Simulation summary

TaTe3 [Cmcm, No. 63] by r2SCAN+rVV10 => calculated band gap 0.00 eV
Fe5Ga3 [Cmmm, No. 65] by r2SCAN+rVV10 => calculated band gap 0.00 eV
Sc4BiS2 [P63/mmc] by r2SCAN+rVV10 => calculated band gap 0.00 eV
SnCl2F2 [C2/c, No. 15] by HSE => calculated band gap 4.23 eV
K2SiAs2 [Ibam] by HSE => calculated band gap 1.72 eV
Sr2MgTeO6 [I4/m, No. 87] by HSE => calculated band gap 4.64 eV
Ho4Ga3Ge [Pmm2, No. 25] by r²SCAN (remark: 4f levels left out) => calculated band gap 0.00 eV
Bi3SbS6 [P21/m] by HSE => calculated band gap 2.06 eV
Y2CSe [P63/mmc] by HSE => calculated band gap 0.49 eV
KNbOI4 [C2] by HSE => calculated band gap 1.39 eV
half-Heusler LiMgP by evGW0 => calculated band gap 2.85 eV; vs experimental value: band gap 2.3 eV (cubic MgAgAs type (C1b, half-Heusler), powder, 300 K, UV-Vis diffuse reflectance)
Cu3TaTe4 [P-43m, No. 215] by DD-r2SCANH with spin-orbit coupling => calculated band gap 1.70 eV
VGe2 [P6_222, No. 180] by r²SCAN => calculated band gap 0.00 eV
SnV2O6 [P-31m, No. 162] by r2SCAN+rVV10 => calculated band gap 0.00 eV
YTaC2 [R-3m, No. 166] by r2SCAN+rVV10 => calculated band gap 0.00 eV
Ga2SiO4 [P6_3, No. 173], nonmagnetic calculation by r²SCAN => calculated band gap 3.83 eV